Simulation summary

Be$_{12}$NiLa (space group Fm$\bar{3}$c, #226)
functional: r2SCAN+rVV10
atomic volume: 10.4 Å³ per atom

In$_2$Cd$_3$Au$_{10}$Gd$_5$ (space group I4/mmm, #139)
functional: r²SCAN
ρ: 12.96 g/cm3
energy above the convex hull of competing phases: -1 meV per atom
E$_{coh}$: 3.82 eV atom⁻¹
N(E$_F$): 0.47 per eV per atom

I-Cu2WS4 (space group I-42m)
functional: DD-r2SCANH with spin-orbit coupling
offset of the lowest direct gap above the band gap computed with DD-r²SCANH: 0.35 eV

BaGdCuSe3 (space group Cmcm)
functional: r2SCAN+rVV10
ρ: 6.38 g/cm3
energy above the convex hull of competing phases: -64 meV per atom
E$_{coh}$: 4.96 eV atom⁻¹

Ga$_2$In$_4$Ba$_2$S$_{11}$ (space group P1, #1)
functional: r2SCAN+rVV10
net magnetization: 0.00 μB per atom

TiPO3F3 (space group P-1), no spin
functional: r2SCAN+rVV10
calculated direct band gap: 3.34 eV

BeCs$_2$B$_2$O$_5$ (space group Imm2, #44)
functional: HSE06
calculated bandgap energy: 5.13 eV

AuLi$_2$Sb (space group F$\bar{4}$3m, #216)
functional: r²SCAN
atomic volume: 17.6 Å³ per atom
observed: volume 16.71 Å³/atom (diffraction)

TiO$_2$ (titanium dioxide) (space group I4/mmm, #139)
functional: r2SCANh
net magnetization: 0.00 μB per atom

Mo$_2$ScCuO$_8$ (space group C2/m, #12)
functional: HSE06
calculated direct band gap: 3.50 eV

CoGe (cobalt monogermanide) (space group P6/mmm, #191)
functional: r²SCAN
ρ: 8.11 g/cm3
energy above the convex hull of competing phases: 42 meV per atom
E$_{coh}$: 4.37 eV atom⁻¹
N(E$_F$): 0.33 per eV per atom
observed: CoGe (Ni3Sn4 type, C2/m): density 8.24 g/cm³ (pycnometric)

NaInO$_2$ (sodium indate) (space group R$\bar{3}$m, #166)
functional: r²SCAN
net magnetization: 0.00 μB per atom

Au$_2$Hg$_3$S$_4$ (space group I222, #23)
functional: r2SCAN+rVV10
net magnetization: 0.00 μB per atom

GaCoMn$_2$ (space group F$\bar{4}$3m, #216)
functional: r²SCAN
ρ: 7.81 g/cm3
energy above the convex hull of competing phases: -16 meV per atom
E$_{coh}$: 3.72 eV atom⁻¹
N(E$_F$): 0.39 per eV per atom

FeBaN$_2$ (space group Cmce, #64), nonmagnetic calculation
functional: r²SCAN
ρ: 5.93 g/cm3
E$_{coh}$: 4.58 eV atom⁻¹
N(E$_F$): 0.801 per eV per atom

Na$_2$Mn$_2$As$_3$O$_{11}$ (space group C2, #5)
functional: PBE+U
maximum local magnetic moment: 3.92 Bohr magnetons
net magnetization: 0.40 T
Fermi-level spin polarization magnitude: 100 %
E(lowest non-FM order) − E(FM): 4 meV per magnetic atom

Al$_2$Ni$_3$Ta (space group P$\bar{3}$m1, #164)
functional: r²SCAN
atomic volume: 12.7 Å³ per atom

CuRb$_3$O$_2$ (space group P4$_2$/mnm, #136)
functional: an optimally tuned hybrid (PBE-based)
tuned amount of Fock exchange in the short range: 23.1 %
⟨r²⟩ − ⟨r⟩² of the Wannier function used for tuning: 2.91 Å²

BiCaF$_7$ (space group P2$_1$/m, #11)
functional: r²SCAN
formation energy per atom: -2.76 eV atom⁻¹

Na2Fe3O6 (space group P-1)
functional: r²SCAN
formation energy per atom: -1.66 eV atom⁻¹

AgF$_{3}$Mn (space group Pm$\bar{3}$m, cubic)
functional: r2SCAN+U
ρ: 5.21 g/cm3

TiOF2 (space group P6mm), element: K
functional: derived from the filling of voids (a learned potential's choice of filling)
gravimetric capacity when filled with K: 78 mAh/g

monoclinic lithium indium chloride
functional: GGA-PBEsol
atomic volume: 20.9 Å³ per atom

Cs2HgSiF6 (space group Fm-3m)
functional: HSE06
calculated bandgap energy: 5.61 eV